## Cd<sub>2</sub>Zn<sub>3</sub>S<sub>4</sub>Se [R3m]
PET-OMat-S+D3(BJ) (machine-learned potential) results
Hill shear modulus: 22.86 GPa
modulus of elasticity (Hill average): 61.31 GPa
second-order elastic constant C<sub>11</sub>: 94.41 GPa
second-order elastic constant C<sub>12</sub>: 49.87 GPa
second-order elastic constant C<sub>13</sub>: 43.25 GPa
second-order elastic constant C<sub>33</sub>: 118.9 GPa

## Ru<sub>2</sub>GeSi [P2<sub>1</sub>]
PET-OMat-S (machine-learned potential) results
Hill shear modulus: 78.09 GPa
modulus of elasticity (Hill average): 204.5 GPa

## MgHg<sub>3</sub>S<sub>2</sub>O<sub>2</sub> [P3m1]
MACE-MPA-0 (machine-learned potential) results
Hill shear modulus: 13.78 GPa
modulus of elasticity (Hill average): 38.23 GPa
second-order elastic constant C<sub>11</sub>: 66.65 GPa
second-order elastic constant C<sub>12</sub>: 35.92 GPa
second-order elastic constant C<sub>13</sub>: 55.74 GPa
second-order elastic constant C<sub>33</sub>: 131.4 GPa

## SnPb<sub>2</sub>GeSe<sub>4</sub> [P4/mmm]
r²SCAN results
Hill shear modulus: 32.62 GPa
modulus of elasticity (Hill average): 81.29 GPa
maximum phonon frequency at Γ (simulation cell): 107.2 cm⁻¹
Poisson's ratio (Hill): 0.246
isotropic aggregate V<sub>P</sub>: 3.722 km s⁻¹
transverse wave speed c<sub>T</sub> in a polycrystalline solid: 2.161 km s⁻¹

## CdInGaSe<sub>4</sub> [I-4]
SevenNet-l3i5 (machine-learned potential) results
Hill shear modulus: 15.51 GPa
modulus of elasticity (Hill average): 39.64 GPa
second-order elastic constant C<sub>11</sub>: 41.79 GPa
second-order elastic constant C<sub>12</sub>: 23.22 GPa
second-order elastic constant C<sub>13</sub>: 23.60 GPa
second-order elastic constant C<sub>33</sub>: 43.45 GPa

## In<sub>2</sub>GaAs<sub>2</sub>Sb [Cm]
GGA-PBEsol results
Hill shear modulus: 27.51 GPa
modulus of elasticity (Hill average): 70.50 GPa
Poisson's ratio (Hill): 0.281
empirically estimated Vickers hardness: 4.154 GPa
isotropic aggregate V<sub>P</sub>: 4.021 km s⁻¹
transverse wave speed c<sub>T</sub> in a polycrystalline solid: 2.217 km s⁻¹

## GeHf<sub>2</sub>O<sub>6</sub> [C2]
MACE-MPA-0 (machine-learned potential) results
Hill shear modulus: 27.35 GPa
modulus of elasticity (Hill average): 70.96 GPa
maximum phonon frequency at Γ (simulation cell): 854.7 cm⁻¹
Poisson's ratio (Hill): 0.297
isotropic aggregate V<sub>P</sub>: 4.124 km s⁻¹
transverse wave speed c<sub>T</sub> in a polycrystalline solid: 2.216 km s⁻¹

## Sn<sub>3</sub>SiC<sub>4</sub> [P-43m]
MACE-MPA-0+D3(BJ) (machine-learned potential) results
Hill shear modulus: 65.90 GPa
modulus of elasticity (Hill average): 175.3 GPa
maximum phonon frequency at Γ (simulation cell): 641.7 cm⁻¹
enthalpy of mixing ΔH<sub>mix</sub> from the F-43m end members SiC and SnC: 21.14 meV atom⁻¹
Poisson's ratio (Hill): 0.330
empirically estimated Vickers hardness: 9.951 GPa

## CsCl-type AlCo
PET-OMat-S (machine-learned potential) results
Hill shear modulus: 101.7 GPa
modulus of elasticity (Hill average): 255.8 GPa
Poisson's ratio (Hill): 0.258
isotropic aggregate V<sub>P</sub>: 7.116 km s⁻¹
transverse wave speed c<sub>T</sub> in a polycrystalline solid: 4.064 km s⁻¹
Θ<sub>D</sub> (elastic): 594.1 K
lab value: Young's modulus 294 GPa (B2), Debye temperature 630 K (calorimetric, adiabatic low-temperature calorimetry)

## W<sub>2</sub>MoN<sub>3</sub> [P-6m2]
SevenNet-l3i5 (machine-learned potential) results
Hill shear modulus: 98.71 GPa
modulus of elasticity (Hill average): 272.4 GPa
second-order elastic constant C<sub>11</sub>: 521.1 GPa
second-order elastic constant C<sub>12</sub>: 300.4 GPa
second-order elastic constant C<sub>13</sub>: 282.7 GPa
second-order elastic constant C<sub>33</sub>: 625.5 GPa

## Cu<sub>3</sub>RhCo<sub>2</sub>Al<sub>6</sub> [Cmmm]
PET-OMat-S (machine-learned potential) results
Hill shear modulus: 58.92 GPa
modulus of elasticity (Hill average): 155.7 GPa
maximum phonon frequency at Γ (simulation cell): 358.0 cm⁻¹
Poisson's ratio (Hill): 0.322
isotropic aggregate V<sub>P</sub>: 5.995 km s⁻¹
transverse wave speed c<sub>T</sub> in a polycrystalline solid: 3.073 km s⁻¹

## Ga<sub>2</sub>AlInO<sub>6</sub> [R3]
SevenNet-l3i5 (machine-learned potential) results
Hill shear modulus: 84.83 GPa
modulus of elasticity (Hill average): 221.2 GPa
maximum phonon frequency at Γ (simulation cell): 653.1 cm⁻¹
enthalpy of mixing ΔH<sub>mix</sub> from the R-3 end members GaAlO<sub>3</sub> and GaInO<sub>3</sub>: 30.44 meV atom⁻¹
Poisson's ratio (Hill): 0.304
isotropic aggregate V<sub>P</sub>: 7.067 km s⁻¹